Computed values

Compound & Space group & System & experimental value & Functional & Remark & Result \\
\hline
ZrTa2Mo3C6 & P2/m, #10 & (001) in-plane biaxial strain of +2.4% & - & PBEsol & - & unit-cell parameter a 5.552 angstrom; b 3.196 angstrom; c 7.533 angstrom; density ρ 10.10 g/cm³; average nearest-neighbor distance 2.194 angstrom; min. C–1NN distance 2.174 angstrom \\
ordered Mg0.5Zn0.5Sn0.5Ge0.5O3 & R3, #146 & under an applied pressure of 4 GPa & - & PBEsol & - & unit-cell parameter a 5.122 angstrom; c 13.73 angstrom; density ρ 6.020 g/cm³; average nearest-neighbor distance 1.943 angstrom; min. Mg–1NN distance 2.043 angstrom; largest Mg–ligand distance in the first coordination shell 2.128 angstrom \\
TaNbCN & R3m, #160 & - & - & LDA & - & unit-cell parameter a 3.111 angstrom; c 15.29 angstrom; density ρ 11.65 g/cm³; average nearest-neighbor distance 2.171 angstrom; min. Ta–1NN distance 2.147 angstrom; largest Ta–ligand distance in the first coordination shell 2.231 angstrom \\
copper gallium disulfide & P63/mmc, #194 & - & CuGaS2 (gallite, I-42d): density = 4.4 g/cm³ & PBEsol & - & unit-cell parameter a 3.580 angstrom; c 13.66 angstrom; density ρ 4.323 g/cm³; average nearest-neighbor distance 2.197 angstrom \\
TaW4Mo3 & Cmmm, #65 & - & - & r2SCAN & - & unit-cell parameter a 3.182 angstrom; b 4.514 angstrom; c 17.93 angstrom; density ρ 15.53 g/cm³; average nearest-neighbor distance 2.734 angstrom \\
Ga2AlPAs2 & I-4m2, #119 & (001) in-plane biaxial strain of +2% & - & PBE & - & unit-cell parameter a 4.085 angstrom; c 16.67 angstrom; density ρ 4.145 g/cm³; average nearest-neighbor distance 2.459 angstrom; min. P–1NN distance 2.433 angstrom; largest P–ligand distance in the first coordination shell 2.433 angstrom \\
ordered In0.2Ga0.4Al0.4N & R3m, #160 & +1.5% uniaxial strain parallel to [1-100] & - & PBEsol & - & unit-cell parameter a 3.240 angstrom; c 39.58 angstrom; density ρ 5.291 g/cm³; average nearest-neighbor distance 1.933 angstrom; min. Al–1NN distance 1.863 angstrom; largest Al–ligand distance in the first coordination shell 1.957 angstrom \\
Ti2NiCu & P21/m & +1.5% uniaxial strain along [001] & - & LDA & - & unit-cell parameter a 6.033 angstrom; b 2.995 angstrom; c 6.490 angstrom; density ρ 6.928 g/cm³; average nearest-neighbor distance 2.473 angstrom; min. Cu–1NN distance 2.492 angstrom \\
lanthanum copper oxyselenide & P4/nmm, #129 & (110) in-plane biaxial strain of -1.5% & unstrained LaCuOSe (P4/nmm): a = 4.067, c = 8.797 Å (powder, X-ray diffraction) & PBEsol & - & unit-cell parameter a 4.012 angstrom; c 8.513 angstrom; density ρ 7.210 g/cm³; average nearest-neighbor distance 2.412 angstrom; min. Se–1NN distance 2.473 angstrom; largest Se–ligand distance in the first coordination shell 2.473 angstrom \\
nickel thiophosphate & C2/m, #12 & +3.6% uniaxial strain parallel to [010] & NiPS3 (C2/m): a = 5.81 Å (on the paper's own axes) & PBE+D3(BJ) & not the ground state & unit-cell parameter a 5.706 angstrom; b 10.33 angstrom; c 6.390 angstrom; density ρ 3.423 g/cm³; average nearest-neighbor distance 2.123 angstrom; min. S–1NN distance 2.048 angstrom \\
ordered GaTe0.25Se0.75 & P3m1, #156 & +0.75% uniaxial strain parallel to [1-100] & - & PBE+D3(BJ) & - & unit-cell parameter a 3.880 angstrom; c 16.01 angstrom; density ρ 5.143 g/cm³; average nearest-neighbor distance 2.493 angstrom; min. Se–1NN distance 2.506 angstrom; largest Se–ligand distance in the first coordination shell 2.515 angstrom \\
MnTiO4 & Cmmm, #65 & (100) in-plane biaxial strain of +2.4% & - & LDA & - & unit-cell parameter a 6.222 angstrom; b 6.485 angstrom; c 2.933 angstrom; density ρ 4.681 g/cm³; average nearest-neighbor distance 1.890 angstrom; min. O–1NN distance 1.870 angstrom \\